First-principles data

ZnCu<sub>2</sub>O<sub>3</sub>, nanosheet by PBE -> workfunction 4.7 eV
face-centered cubic Ti by PBEsol -> K<sub>0</sub> 114 GPa; vs experiment: Ti (α (hcp), P63/mmc): bulk modulus = 108.4 GPa (293 K)
SnGe<sub>2</sub>SiO<sub>8</sub> (space group Pmmm, no. 47) by rigid-ion Morse (force field) -> volume per atom 10 Å3/atom
Ti3N2O3 (space group Cmc21), +1.6% biaxial strain in the (001) plane by PET-OMat-S (machine-learned potential) -> volume per atom 12 Å3/atom
Ge<sub>4</sub>Te<sub>3</sub>S, nanosheet, strained +2.4% along both in-plane axes by PBE -> mean NN distance 2.579 Å, thickness t measured between outermost atomic centres 2.993 Å, shortest center-to-vertex distance in the Ge coordination polyhedron 2.403 Å, longest center-to-vertex distance in the Ge coordination polyhedron 3.290 Å
AlGaZnO<sub>4</sub> (space group R3m, no. 160) by PBE -> volume per atom 11 Å3/atom
B2 YRh (space group Pm-3m, no. 221) by PBEsol -> volume per atom 19 Å3/atom; vs experiment: volume = 19.77 Å³/atom (diffraction)
CdHg<sub>3</sub>Se<sub>4</sub> (space group P-43m, no. 215), (001)-plane biaxial strain: -1.5%, cell clamped out of plane by PBEsol -> strain energy per atom 4.737 meV/atom, direction-averaged in-plane stress σ<sub>ip</sub> (positive for tension) -1.736 GPa
Heusler TiCo<sub>2</sub>Sn by r2SCAN -> volume per atom 14 Å3/atom; vs experiment: volume = 13.91 Å³/atom (diffraction)
ZrTiO<sub>4</sub> (space group P-4m2, no. 115) by PBE -> volume per atom 11 Å3/atom
S (space group P3121) by PBE+D3(BJ)+SOC -> calculated minimum vertical band gap 1.845 eV
alpha-Sn, biaxial ε<sub>∥</sub> = +1.5%, (001) plane by WC -> DOS near E<sub>F</sub> (about ±0.2 eV) 0.091 states/eV per atom
Li<sub>4</sub>AlTaO<sub>6</sub> (space group Amm2, no. 38), (100)-plane biaxial strain: +3%, cell clamped out of plane by PET-MAD-S 1.6 (machine-learned potential) -> strain energy per atom 9.152 meV/atom, direction-averaged in-plane stress σ<sub>ip</sub> (positive for tension) 4.308 GPa
NbP (space group I4<sub>1</sub>md, no. 109), biaxial ε<sub>∥</sub> = +3%, (001) plane by PBE -> cell parameter a 3.442 Å, unit-cell edge length c 11.14 Å, ρ<sub>calc</sub> 6.232 g cm⁻³, mean NN distance 2.556 Å, shortest center-to-vertex distance in the P coordination polyhedron 2.556 Å, longest center-to-vertex distance in the P coordination polyhedron 2.594 Å; vs experiment: unstrained NbP (NbP type, room-temperature phase, I41md): a = 3.325, c = 11.38 Å; unstrained NbP (tetragonal, I41md): density = 6.5 g/cm³ (298 K)
Mo<sub>2</sub>SSe<sub>3</sub> (space group P3m1, no. 156), under uniaxial strain of +1.2% in the [0001] direction by PBE+D3(BJ) -> average transverse strain -0.059 %
WZrGe<sub>2</sub>Si<sub>2</sub> (space group Amm2, no. 38) by PET-OMAD-S (machine-learned potential) -> K<sub>0</sub> 156 GPa